DFT results

1. Pb2ZrTiO6 (Pmm2), +1.5% biaxial strain in the (010) plane, other dimensions held: HSE06 (remark: doubtful: the step to a band edge, which was taken from another method's bands, may not hold here) calculated band gap 3.62 eV
2. MgZnSnGeO6 (R3), at a pressure of 6 GPa: PBEsol calculated band gap 2.49 eV
3. rutile-type tantalum(IV) oxide, +1% isotropic strain within the (001) plane: LDA calculated band gap 0.00 eV; vs observed: TaO2 (P42/mnm): band gap 0.3 eV (film, spectroscopic ellipsometry)
4. InGaNAs (R3m): revPBE (remark: doubtful) density of states within about 0.2 eV of the Fermi level 0.306 states/eV per atom, mean Fermi velocity 3.575 10⁵ m/s
5. ordered Ta0.5Nb0.5Bi (Imm2): PET-OMAD-S (machine-learned potential) bulk modulus 118 GPa
6. AgSe (Pnma): LAK calculated smallest direct gap 0.821 eV
7. NbTi3C4 (R-3m), +1% isotropic strain within the (0001) plane: LDA density of states within about 0.2 eV of the Fermi level 0.246 states/eV per atom, energy relative to the unstrained cell 3.615 meV/atom, mean in-plane stress, positive in tension 5.862 GPa
8. rock-salt caesium fluoride (Fm-3m), +2% isotropic strain within the (001) plane: r2SCAN lowest optical phonon at the zone centre (negative if imaginary) 104.0 cm⁻¹
9. ZrTiO4 (P2/c), +2.4% biaxial strain in the (001) plane: PBE calculated smallest direct gap 2.617 eV; vs observed: unstrained ZrTiO4 (alloy, Pbcn): band gap 3.65 eV (diffuse reflectance at room temperature)
10. Fe3Pt2Ni3 (Pmmm), +3% [100]/[010] shear strain: r2SCAN net moment 1.55 μB/atom
11. Sr2PbTiO6 (P4/mmm): PBEsol density 6.483 g/cm³, mean distance to the nearest neighbour 2.138 Å, lattice constant a 4.079 Å, lattice constant c 8.102 Å, mean distance from the Pb site to its 6 nearest neighbours 2.083 Å
12. dimagnesium silicide (Mg2Si) (Fm-3m), lattice fixed to that of Mg2Ge: HSE06 calculated smallest direct gap 2.286 eV; vs observed: unstrained Mg2Si (Fm-3m): smallest direct gap 2.17 eV (roughly, at 77 K, by reflectivity)